Simulation summary

GGA-PBE gives PdFe in Pm3̄m, no. 221 (remark: not the ground state; without LO-TO splitting) a highest optical phonon frequency at Γ of 178 cm⁻¹.
GGA-PBE predicts that Li4Fe2SiGe in P-3m1 has an atomic volume of 15 Å^3/atom.
GGA-PBEsol gives Fe9PtSn2 in Cmmm a formation energy from the elements of 0.0 eV/atom.
GGA-PBEsol predicts that Mg3Zn2S5 in Immm (-3% uniaxial strain along [010]) has an average electron effective mass of 0.30 mₑ.
GGA-PBEsol predicts that BaSrHf₂O₆ in P4/mmm, no. 123 (uniaxial [100] strain of +1.6%, laterally clamped) has an elastic strain energy of 3.576 meV/atom and a uniaxial stress (tension positive) of 5.271 GPa.
r²SCAN predicts that Ti₂TaMoSi₄ in Pmm2, no. 25 (remark: doubtful: it relaxed to a cell whose proportions differ from the given one's by over 8%) has a DOS near EF (about ±0.2 eV) of 0.429 states/eV per atom.
PBEsol+D3(BJ) gives CdI2-type MgCl₂ (ε_biax = +1.5% in the (0001) plane, all other strains zero) (remark: without LO-TO splitting) a highest optical phonon frequency at Γ of 362 cm⁻¹.
PBE+D3(BJ) gives Ga2SeTe2 in R-3m an atomic volume of 24 Å^3/atom.
LDA predicts that Hf₄Ta₃ in Imm2, no. 44 (pressurized to 3 GPa) has an atomic volume of 19 Å^3/atom.
GGA-PBEsol predicts that Pb₂TiSnO₆ in I4mm, no. 107 (ε_biax = -1% in the (001) plane) has a perpendicular strain ε⊥ along the (001) normal of 1.259 %.
GGA-PBE predicts that Li₂AgGe in R3̄m, no. 166 (pressurized to 6 GPa) has a calculated energy band gap of 0.0 eV.
GLLB-SC gives ordered In₀.₇₅Ga₀.₂₅P in P4̄3m, no. 215 (ε_biax = -3% in the (001) plane, all other strains zero) a hole eff. mass (directional harmonic avg.) of 0.237 mₑ.
Experiment gives InSb (F-43m) a volume of 33.98 Å³/atom (diffraction). MS2 predicts that zinc-blende InSb in F4̄3m, no. 216 has an atomic volume of 35 Å^3/atom.
GGA-PBEsol gives Fe2MnNi3B6 in Amm2 a D_calc of 7.246 g cm⁻³, a mean distance to the closest neighbouring atom of 1.953 angstrom, an a of 2.987 angstrom, a b of 8.610 angstrom, a lattice parameter c of 7.264 angstrom and an average nearest-neighbor distance at the 7-coordinate Mn site of 2.116 angstrom.
GGA-PBE gives Sr₂TiTaSe₆ in P4/mmm, no. 123 a D_calc of 5.585 g cm⁻³, a mean distance to the closest neighbouring atom of 2.709 angstrom, an a of 5.078 angstrom, a lattice parameter c of 10.12 angstrom and an average nearest-neighbor distance at the 6-coordinate Ta site of 2.541 angstrom.
PBE+D3(BJ) gives TaMoS₂Se₂ in P3m1, no. 156 (pressurized to 1.5 GPa) a volume strain εV of -2.711 %.